Calculated properties

Task: estimate the PBEsol result for GaAl₂P₃ (space group I-4m2).
Answer: mean atomic volume 20.4 Å^3/atom

Task: estimate the PBE+D3(BJ) result for cubic CdF₂.
Answer: mean atomic volume 13.5 Å^3/atom
When it is measured, the volume is 13.03 Å³/atom (diffraction).

Q: What does PET-OMat-S (machine-learned potential) give for ordered Sc₀.₅Al₀.₅N (space group P-4m2) (+1.5% biaxial strain in the (100) plane)?
A: The mean atomic volume is 12.8 Å^3/atom.

Q: What does MACE-MPA-0 (machine-learned potential) give for KO (space group P6₃/mmc)?
A: The mean atomic volume is 19.1 Å^3/atom.
When KO (Cmce) is measured, the volume is 19.10 Å³/atom (diffraction).

Q: What does PET-OMat-S (machine-learned potential) give for BP (space group P63/mmc)?
A: The mean atomic volume is 10.4 Å^3/atom.
Measurements on BP (F-43m) find a volume of 11.77 Å³/atom (diffraction).

Task: estimate the PBEsol result for 2H-SiC (space group P63mc) (at 10 GPa).
Answer: mean atomic volume 9.9 Å^3/atom
Experiment gives SiC (P63mc) at ambient pressure a volume of 10.34 Å³/atom (diffraction).

Task: estimate the PBE result for ordered Ta₀.₅Nb₀.₅Mo (space group Fm-3m).
Answer: mean atomic volume 16.9 Å^3/atom

Task: estimate the LDA result for C15 YIr2 (space group Fd-3m).
Answer: mean atomic volume 17.1 Å^3/atom
As measured, it has a volume of 17.75 Å³/atom (diffraction).

Q: What does PBEsol give for Ta₂RuAl (space group I4/mmm)?
A: The mean atomic volume is 15.8 Å^3/atom.

Q: What does PW91 give for sulvanite-type Cu₃VSe₄?
A: The mean atomic volume is 22.2 Å^3/atom.

Q: What does LDA give for rocksalt ScSb?
A: The mean atomic volume is 23.7 Å^3/atom.
Experimentally, it has a volume of 25.14 Å³/atom (diffraction).

Task: estimate the r²SCAN result for NaNCO (space group R3m) (at 7.5 GPa).
Answer: mean atomic volume 11.6 Å^3/atom
As measured, NaNCO (R3m) at ambient pressure has a volume of 13.93 Å³/atom (diffraction).